crystal, space group, case, theory, remark, calculated energy gap [eV], measured
Ba₂Se₃, I4₁md, -, HISS+SOC, -, 1.95, -
Rb₂PdSSe, Imm2, -, DFT (PBEsol), -, 0.94, -
Mg₆IrPd₂, P-3m1, -, optB86b-vdW, -, 0.00, -
D019 Co3Pt, P63/mmc, -, hybrid DFT (HSE06), -, 0.00, -
PbCdI₄, C2/m, -, HSE06+D3, -, 2.86, -
In₂GaAl₂Sb₅ (1 0 0), I-4m2, d_slab = 4.5 Å, DFT (PBEsol), -, 0.73, -
InGa3N2As2, Cm, "(010) surface, 9.0 Å film", HSE03, -, 0.32, -
RbAuSe (1 0 0), Cmcm, d_slab = 10.1 Å, hybrid DFT (HSE06), -, 2.50, -
corundum-type vanadium sesquioxide, R-3c, -, hybrid DFT (HSE06), doubtful, 0.67, V2O3 (C2/c): band gap = 0.6 eV (at an unstated temperature)
Pb3SrO4, Cmmm, -, hybrid DFT (HSE06), -, 0.52, -
Ba₂BiNbO₆, C2/m, -, hybrid DFT (HSE06), -, 3.11, "Ba2BiNbO6 (double perovskite, R-3): band gap = 2.8 eV (film, 300 K, UV-vis-NIR absorption)"
BaSrLa₂Cu₂S₆, Amm2, -, GW (G0W0 from r2SCAN), -, 2.12, -
SrAu3Ga2, P6/mmm, -, hybrid DFT (HSE06), -, 0.00, -
CaAu₂GeS₂Se₂, C2, -, PBEsol0, -, 2.86, -
Cs₂K₂HgSb₂, R-3m, -, TM, -, 0.68, -
Ti₂Te (0 0 1), C2/m, d_slab = 9.4 Å, DFT (r2SCAN), -, 0.00, -
Mg₅Zn₄ (1 0 0), I4/mmm, d_slab = 17.5 Å, hybrid DFT (HSE06), -, 0.00, -
V2SiN2S2, P-6m2, "(11-20) surface, 6.0 Å film", DFT (PBEsol), doubtful: the gap is so narrow that the bands may be crossed or inverted, 0.05, -
Sc₄PdNi₂Zn (10-10), R-3m, d_slab = 6.5 Å, HSEsol, -, 0.00, -
SrMgAg (1 0 0), P4/nmm, d_slab = 4.5 Å, hybrid DFT (HSE06), -, 0.00, -
Mg2MnGaN4, Pmn21, -, SCAN, -, 0.62, -
WOF₃, Cmcm, "sheet, 1 layer thick", hybrid DFT (HSE06), -, 0.00, -
RaMg2S3, Immm, "(010) surface, 10.4 Å film", HISS, -, 3.69, -
Hf4Fe, I4/m, "(100) surface, 7.7 Å film", hybrid DFT (HSE06), -, 0.00, -